Computed values

InGaMgO4 [R3m], Cd substituting for In (Cd_In), site fraction 1/4 | r²SCAN+rVV10 (remark: doubtful: it includes the strain energy of another functional's geometry) | substitution energy 3.26 eV
YTaO4 (yttrium tantalate) [I-4m2], (100) surface plane, film thickness 6.0 Å | HSE06 | electron affinity 3.57 eV
alpha-Ta2C [P-3m1] | PET-OMat-S (machine-learned potential) | formation energy -0.63 eV per atom; vs observed: formation enthalpy -51 kcal/mol (298 K)
PbCdSnTe3(11-20) slab [P3m1], film thickness 4.4 Å | r2SCAN | ionization energy 5.14 eV
NbWSSe3 [P3m1], neutral W vacancy, 24-atom cell | PBE+D3(BJ) | mean outward shift of the defect site's first shell of neighbours 0.000 Å | largest shift of a host atom 0.067 Å
Ba2LaNbO6 [C2/m], (010) surface, 6.1 Å film | PET-OMAD-S (machine-learned potential) | surface energy 0.84 J/m²
hexagonal lanthanum oxide(11-20) slab, film thickness 3.9 Å | PBE | electron affinity 1.34 eV; vs observed: La2O3 (P-3m1): electron affinity 1.9 eV
Ag2CuAl2 [Immm], (010) surface, 3.9 Å film | PBEsol | density of states within about 0.2 eV of the Fermi level 0.527 states/eV per atom
SnSi2 [F222], Bi substituting for Sn (Bi_Sn), biaxial ε∥ = +1.6% on (110), 25% Bi | PBEsol | calculated gap between filled and empty levels 0.000 eV
AlBAsSb(11-20) slab [R3m], film thickness 5.8 Å | r2SCAN | electron affinity 4.09 eV
WGeSi [Ibam], (100) surface, 12.0 Å film | MACE-MPA-0 (machine-learned potential) | surface energy 1.72 J/m²
Hg2SiO4 [Fddd], neutral Hg monovacancy (V_Hg), supercell size: 28 atoms | PBE+D3(BJ) | mean outward shift of the defect site's first shell of neighbours 0.150 Å | largest shift of a host atom 0.247 Å
4H-ZnS [P63mc] | PET-OMat-S (machine-learned potential) | volume 20.2 Å³ per atom; vs observed: volume 19.81 Å³/atom (4-layer polytype, diffraction)
skippenite (Bi2Se2Te) [R-3m], sheet, 1 layer | HSE06@PBE | ionization energy 6.20 eV
Ge2SSe, Al substituting for Ge (Al_Ge) (next to 2 S and 1 Se) in a sheet, dopant: Al, 12.5% | PBEsol (remark: doubtful: the moment doesn't fit the electron count, so bands are partly filled on this k-mesh) | net spin moment of the cell 0.556 μB | largest spin moment on one atom 0.036 μB
L12 PtAu3 | EAM (force field) | elastic Debye temperature 94.73 K